At the HISS level, Pt5SnP [P4/mmm] shows an electronic density of states near the Fermi level (within about 0.2 eV) of 0.275 states/eV per atom.
According to PET-OMat-S (machine-learned potential), Bi6AgCo [R-3, No. 148] has a mean atomic volume of 28.4 A^3/atom.
According to PET-OMat-S+D3(BJ) (machine-learned potential), C12H12O4 [C2/m, No. 12] (at 1.5 GPa) has a min. optical phonon freq. at Γ (imag. as negative) of 42.89 cm^-1.
At the LDA (VWN) level, Cd2SeTe [Pmn21, No. 31] (remark: doubtful: the gap is so narrow that the bands may be crossed or inverted) shows a calculated smallest direct gap of 0.137 eV.
According to WC, CdCN2 [P63/mmc, No. 194] has a calculated smallest direct gap of 2.002 eV.
According to DFT (r2SCAN), GaSe [P63/mmc, No. 194] has a mean atomic volume of 24.7 A^3/atom. In the lab, GaSe (P-6m2) shows a volume of 24.14 Å³/atom (diffraction).
According to LAK, LiO8 [Cm, No. 8] has an electronic density of states near the Fermi level (within about 0.2 eV) of 0.268 states/eV per atom.
According to DFT-PBEsol, CuZnO2 [P3m1] (+1% uniaxial strain along [1-100]) has an electronic density of states near the Fermi level (within about 0.2 eV) of 0.675 states/eV per atom, an avg. Fermi velocity v_F of 2.168 10⁵ m/s and an elastic strain energy of 0.259 meV per atom.
According to PET-MAD-S 1.6 (machine-learned potential), GaPdBr6 [P-1, No. 2] (remark: doubtful) has a mean atomic volume of 25.9 A^3/atom.
According to DFT-PBEsol, TaCu3 [Pmmn] has a mean atomic volume of 12.9 A^3/atom.
At the SOGGA level, Mg3AuCa [I4mm, No. 107] shows a mean atomic volume of 24.2 A^3/atom.
At the HISS+SOC level, WTiRb2N4 [I-4, No. 82] (+2% biaxial strain in the (001) plane) shows a mean atomic volume of 18.7 A^3/atom.